Calculated properties

| Formula | Space group | Method | Remark | Volume [Å3/atom] | observed |
|---|---|---|---|---|---|
| tetragonal Ni2Si | I4/mmm | PET-OMat-S (machine-learned potential) | doubtful | 12.5 | Ni2Si (P63/mmc): volume 10.22 Å³/atom (diffraction) |